rigid-ion Morse (force field) gives rock-salt ZnO [Fm-3m] (-0.8% biaxial strain in the (001) plane) a cell volume per atom of 9 Å³ per atom. As measured, unstrained ZnO (P63mc) has a volume of 11.80 Å³/atom (diffraction).

GGA-PBE gives Mg2AuCu3 [R-3m, no. 166] (+0.75% isotropic strain within the (0001) plane) a lattice strain Δd/d_0 of the (0001) planes of -0.533 %.

TPSS predicts that Pb3Si [R3m, no. 160] has an E_form of 0.5 eV atom⁻¹.

PET-MAD-S 1.6 (machine-learned potential) gives HfSiC2 [P63mc] a cell volume per atom of 13 Å³ per atom.

MEAM (force field) predicts that L11 PtCu (at 12 GPa) has a cell volume per atom of 13 Å³ per atom.

HSE03 predicts that an ultrathin sheet of PbO (plumbous oxide) (+2.4% in-plane uniaxial strain perpendicular to the shortest lattice vector) has a calculated direct gap E_g,dir of 3.502 eV.

GW (G₀W₀@PBE) gives InP (indium monophosphide) (-0.5% isotropic strain within the (001) plane) a calculated direct gap E_g,dir of 0.915 eV. Experiment gives unstrained InP (F-43m) a band gap of 1.3 eV (300 K).

GLLB-SC gives A-type yttrium(III) oxide (at 2.5 GPa) a direction-averaged hole mass m_h (harmonic mean) of 1.271 m₀.